According to HSE06, monoclinic Li₅PCl₂ in No. 10 has a calculated largest energy gap near the Fermi level of 2.471 eV and a calculated E_gap (HOMO-LUMO) of 2.471 eV.

At the LDA level, Sn replacing Al (next to 2 As and 2 P) in orthorhombic Al₄PAs₃ in No. 38 (substituted fraction x = 1/32) shows a calculated largest energy gap near the Fermi level of 1.209 eV and a calculated E_gap (HOMO-LUMO) of 0.000 eV.

At the AM05 level, a neutral native O interstitial in hexagonal Zn₂MgO₃ in No. 186 (36 atoms/cell) shows a calculated largest energy gap near the Fermi level of 1.413 eV and a calculated E_gap (HOMO-LUMO) of 1.413 eV. Experimentally, Zn2MgO3 (alloy, P63mc) has a band gap of 3.99 eV (film, optical transmission).

According to r2SCAN, F replacing O (next to 2 Ta) in monoclinic NbTaO₅ in No. 6 (substituted fraction x = 1/20) has a calculated largest energy gap near the Fermi level of 2.365 eV and a calculated E_gap (HOMO-LUMO) of 0.000 eV.

According to r2SCAN, K replacing Ba in cubic ZrSrBaGeO₆ in No. 216 (substituted fraction x = 1/4) has a calculated largest energy gap near the Fermi level of 4.755 eV and a calculated E_gap (HOMO-LUMO) of 0.000 eV.

At the PBE level, O replacing N (site 4 of 4) in monoclinic AlSc₂N₃ in No. 12 (O doping level: 8.33%) shows a calculated largest energy gap near the Fermi level of 0.693 eV and a calculated E_gap (HOMO-LUMO) of 0.000 eV.

According to PBEsol, Ge replacing Al (6-fold site) in monoclinic Al₂GaInO₆ in No. 8 (substituted fraction x = 1/6) has a calculated largest energy gap near the Fermi level of 2.033 eV and a calculated E_gap (HOMO-LUMO) of 0.000 eV.

At the HSEsol level, a sheet of iron thiophosphate (FePS₃) shows a calculated largest energy gap near the Fermi level of 2.411 eV and a calculated E_gap (HOMO-LUMO) of 2.411 eV.

According to HSE06, orthorhombic SnGeO₄ in No. 65 has a calculated largest energy gap near the Fermi level of 2.393 eV and a calculated E_gap (HOMO-LUMO) of 2.393 eV.

According to HSE06, ilmenite-type ZnSiO3 in R-3 has a calculated largest energy gap near the Fermi level of 5.588 eV and a calculated E_gap (HOMO-LUMO) of 5.588 eV.

According to PBEsol, a neutral Pt vacancy in cubic caesium hexafluoroplatinate(IV) (Cs₂PtF₆) in No. 225 (36 atoms/cell) has a calculated largest energy gap near the Fermi level of 1.696 eV and a calculated E_gap (HOMO-LUMO) of 0.000 eV.

According to rSCAN, Ga replacing Si (site 2 of 2) in orthorhombic GeSi₃O₈ in No. 65 (substituted fraction x = 1/6) has a calculated largest energy gap near the Fermi level of 4.455 eV and a calculated E_gap (HOMO-LUMO) of 0.000 eV.

At the HSE06 level, a neutral Ga vacancy (next to 4 As) in orthorhombic AlGa₂As₂Sb in No. 44 (30 atoms/cell) shows a calculated largest energy gap near the Fermi level of 1.020 eV and a calculated E_gap (HOMO-LUMO) of 0.000 eV.

At the HSE06@PBE level, orthorhombic Al₂PbS₄ in No. 66 shows a calculated largest energy gap near the Fermi level of 3.426 eV and a calculated E_gap (HOMO-LUMO) of 3.426 eV.

At the r2SCAN level, a neutral K vacancy in cubic KSF in No. 225 (36 atoms/cell) shows a calculated largest energy gap near the Fermi level of 8.714 eV and a calculated E_gap (HOMO-LUMO) of 0.000 eV. In experiments on undoped K2SiF6 (Fm-3m), the optical gap is 9.6 eV (powder, 7.3 K, exciton peak in synchrotron VUV luminescence excitation spectrum).

According to r2SCAN, a neutral O vacancy (site 3 of 6) in monoclinic WO3 in P21/c (32-atom cell) has a calculated largest energy gap near the Fermi level of 0.801 eV and a calculated E_gap (HOMO-LUMO) of 0.000 eV. When undoped WO3 (P21/c) is measured, the band gap is 2.8 eV (approximate).